When He in an interstitial position (He_i) in monoclinic niobium sesquioxide [C2/c] is calculated with r²SCAN (remark: in a cell of 20 atoms), the interstitial helium binding energy is -1.63 eV and the V(host + one He atom) − V(host) is 4.2 Å3.
When the (100) face of monoclinic CuYTeSe [P2_1/c] is calculated with r²SCAN+rVV10, the γ_surf is 0.72 J/m2.
When defect chalcopyrite cadmium aluminum sulfide is calculated with HISS, the HISS-predicted energy gap is 4.51 eV and the calculated HISS minimum direct gap minus fundamental gap is 0.05 eV. Measurements on it find an optical gap of 3.94 eV (assuming a direct transition, at 85 K, from optical transmittance and reflectance, on a single crystal).
When the (10-1) face of monoclinic Nb2Ta4C5 [C2/m] is calculated with r²SCAN, the work function Φ is 3.65 eV.